First-principles data

* SnGe2HfO8 (Cmm2): HSE06@PBE calculated direct band gap 3.599 eV
* α-WO3 (P4/nmm): GW (G0W0 from PBE) calculated direct band gap 1.128 eV; vs measured: WO3 (P21/c): smallest direct gap = 3.5 eV (direct optical gap, photoelectrochemical)
* AlGaAs2 (P3m1): GGA-PBEsol calculated direct band gap 0.822 eV
* ZrHfO4 (Pc): HSE06@PBE calculated direct band gap 6.208 eV
* ScGe2SbSe5 (P3m1): revPBE calculated direct band gap 0.671 eV
* GeHfO4 (P21/c): HSE06@PBE calculated direct band gap 4.080 eV
* PbFe2SnO6 (R3), -2.4% uniaxial strain along [0001]: GGA-PBEsol calculated direct band gap 0.402 eV
* ZrSnS4, sheet: GGA-PBE calculated direct band gap 0.826 eV
* tetragonal HfO2, -1.2% biaxial strain in the (100) plane: HSE06@PBE calculated direct band gap 6.548 eV; vs measured: unstrained HfO2 (monoclinic, P21/c): smallest direct gap = 5.61 eV (powder, 300 K, diffuse reflectance)
* CaCdGeP2 (P63mc), -1% uniaxial strain along [11-20]: HSE calculated direct band gap 0.489 eV
* Ta2LiCsO6 (R3m): rSCAN calculated direct band gap 3.349 eV
* Al5InN6 (P-3m1), +5.4% shear strain between [1-100] and [0001]: DFT-LDA calculated direct band gap 3.397 eV
* BaCaTi2O6 (I-42m): HSE calculated direct band gap 3.541 eV
* GeSiO4 (C2), at 12 GPa: PBE+D3(BJ) calculated direct band gap 4.309 eV
* Al2NP (P3m1), -3% biaxial strain in the (0001) plane: B3LYP calculated direct band gap 0.412 eV
* AlGaIn2O6 (R3): HSE calculated direct band gap 3.962 eV
* 4H-ZnSe, +3.6% biaxial strain in the (0001) plane: GW (G0W0 from PBE) calculated direct band gap 1.898 eV; vs measured: unstrained ZnSe (F-43m): band gap = 2.6 eV (0 K)
* ZrHfSi2O8 (I-4m2), +2% biaxial strain in the (110) plane: SCAN calculated direct band gap 5.639 eV
* Sc3InAlN5 (I4mm): GGA-PBE calculated direct band gap 0.334 eV
* AlGa2Sb3 (P3m1): PBE+D3(BJ) calculated direct band gap 0.356 eV
* In2SeS (P-3m1): HSE06@PBE calculated direct band gap 1.266 eV
* ZrSe2 (P4_2/nmc): GW (G0W0 from PBE) calculated direct band gap 1.082 eV; vs measured: ZrSe2 (P-3m1): smallest direct gap = 1.61 eV
* HgNa2I4 (I-4): HSE06@PBE calculated direct band gap 3.223 eV
* AlInN2 (Cm), +2.4% uniaxial strain along [010]: PBE+D3 calculated direct band gap 1.242 eV; vs measured: Al0.5In0.5N (alloy, wurtzite, P63mc): optical gap = 2.56 eV (film, sputtered on sapphire, degenerate n-type 10^20-10^21 cm-3, Burstein-Moss shifted)
* cubic perovskite TaNaO3: GGA-PBE calculated direct band gap 3.016 eV; vs measured: TaNaO3 (perovskite, Pnma): band gap = 4.0 eV (approximate)
* Al2ScLaO6 (R32): GGA-PBE calculated direct band gap 3.814 eV
* InCsSe3 (P2_1/c), on the lattice of CsInTe3: GGA-PBEsol calculated direct band gap 1.487 eV
* zinc blende AlP (F-43m), +1% biaxial strain in the (001) plane: HSE06@PBE calculated direct band gap 4.002 eV; vs measured: unstrained AlP (cubic, F-43m): smallest direct gap = 3.6 eV (4.2 K, at Γ point)
* ZnPb6Se7 (R-3m): GGA-PBE (remark: doubtful: the gap is so narrow that the bands may be crossed or inverted) calculated direct band gap 0.152 eV
* TaLi7O6 (R3), +3% uniaxial strain along [0001]: HSE06@PBE calculated direct band gap 6.725 eV
* ZnLiPS4 (I-4): HSE06@PBE calculated direct band gap 4.192 eV
* rock salt CsBr, at 3 GPa: DFT-LDA calculated direct band gap 4.782 eV; vs measured: CsBr (Pm-3m) at ambient pressure: band gap = 7.3 eV